First-principles data

r²SCAN run on Cl6Cs2Ta (Fm-3m) finished: volume = 31.0 Å³/atom; vs experiment: volume = 30.10 Å³/atom (200 K, diffraction)
PBE+D3 run on Cd2Te3Zn (P3m1) finished: volume = 32.7 Å³/atom
GGA-PBE run on tetragonal S2Si (I-42d), +1.6% isotropic strain within the (001) plane finished: volume = 23.5 Å³/atom; vs experiment: unstrained S2Si (I-42d): volume = 21.34 Å³/atom (diffraction)
LDA run on CoTi (Pm-3m), -1.5% isotropic strain within the (001) plane (remark: not the ground state) finished: volume = 12.2 Å³/atom
GGA-PBE run on rutile (O2Ti), +1.2% isotropic strain within the (001) plane finished: volume = 10.9 Å³/atom; vs experiment: unstrained O2Ti (P42/mnm): volume = 10.41 Å³/atom (diffraction)
PBE+D3(BJ) run on NbSSe3W (P3m1), -0.5% isotropic strain within the (0001) plane finished: volume = 19.6 Å³/atom
SevenNet-0 (machine-learned potential) run on CsF2K (R-3m) finished: volume = 24.0 Å³/atom
r2SCAN+D3(BJ) run on MoS6TaW (P3m1), -1.5% isotropic strain within the (0001) plane finished: volume = 17.9 Å³/atom
r²SCAN run on B20 NiSi (P213) finished: volume = 11.1 Å³/atom; vs experiment: NiSi (Pnma): volume = 12.15 Å³/atom (diffraction)
GGA-PBEsol run on tetragonal O2Zr, +2.4% uniaxial deformation along [110] finished: volume = 11.3 Å³/atom; vs experiment: unstrained O2Zr (P42/nmc): volume = 11.16 Å³/atom (diffraction)
GGA-PBE run on CuO2 (P42/mnm) finished: volume = 9.8 Å³/atom; vs experiment: CuO2 (Fmmm): volume = 18.93 Å³/atom (diffraction)
optB88-vdW run on HfTa3Si8 (Amm2) finished: volume = 15.8 Å³/atom